ordered In₀.₂₅Ga₀.₇₅Sb (P3m1) by GGA-PBEsol → V/N 30.1 Å3/atom
VHfGe₂ (Imm2) by PET-OMat-S (machine-learned potential) → V/N 18.2 Å3/atom
PdPt₂ (I4/mmm) by SCAN+rVV10 → V/N 14.7 Å3/atom
ordered MgTe₀.₂₅S₀.₇₅ (Cm) by GGA-PBEsol → V/N 24.9 Å3/atom
AlAg₄ (Immm), under an applied pressure of 15 GPa by GGA-PBEsol → V/N 14.8 Å3/atom
HfMgN₂ (R3̄m) by GGA-PBEsol → V/N 11.1 Å3/atom
Al₂GaBN₄ (R3m) by GGA-PBEsol → V/N 9.6 Å3/atom
CaSrBaF₆ (Imm2) by r2SCAN+D3(BJ)-ATM → V/N 16.3 Å3/atom
TiNb₂Mg (P4/mmm) by r2SCAN-L → V/N 18.4 Å3/atom
LaScCu2O2Te2 (P4mm) by SevenNet-l3i5 (machine-learned potential) → V/N 19.2 Å3/atom
In₄Cr (Im3̄m) by GAM → V/N 25.5 Å3/atom
NiRh₂Sc (P4/mmm) by r²SCAN → V/N 14.0 Å3/atom
Ga₂In₂PAs₃ (P3m1), +3.6% uniaxial deformation along [0001] by LDA → V/N 24.6 Å3/atom
Y₂ZnO₄ (Fd3̄m) by r²SCAN → V/N 14.2 Å3/atom
ScTaGa (P4/nmm) by PET-OMat-S (machine-learned potential) → V/N 19.7 Å3/atom
InSbS₃ (C2/m), +0.5% equibiaxial strain in (100) by r2SCAN+D3(BJ) → V/N 24.5 Å3/atom
NdCsS₂ (P6₃/mmc) by SOGGA → V/N 29.2 Å3/atom
HgCd4STe4 (R3m) by r²SCAN → V/N 33.2 Å3/atom
Cd₄ScZr₃ (I4mm) by HSE06 → V/N 22.2 Å3/atom
RhZr (Pnma) by PET-OMat-S (machine-learned potential) → V/N 18.3 Å3/atom [measured: volume = 19.66 Å³/atom (diffraction)]
CuPt-ordered In2PAs (R3m) by vdW-DF3-opt1 → V/N 27.1 Å3/atom
AlCsSi (P6₃/mmc) by PET-OMAD-S (machine-learned potential) → V/N 31.7 Å3/atom
Al₂B₄As₃PSb₂ (Cm) by GGA-PBEsol → V/N 17.7 Å3/atom
LuNaO₂ (P6₃/mmc), +2% uniaxial deformation along [11̄00] by GGA-PBEsol → V/N 13.3 Å3/atom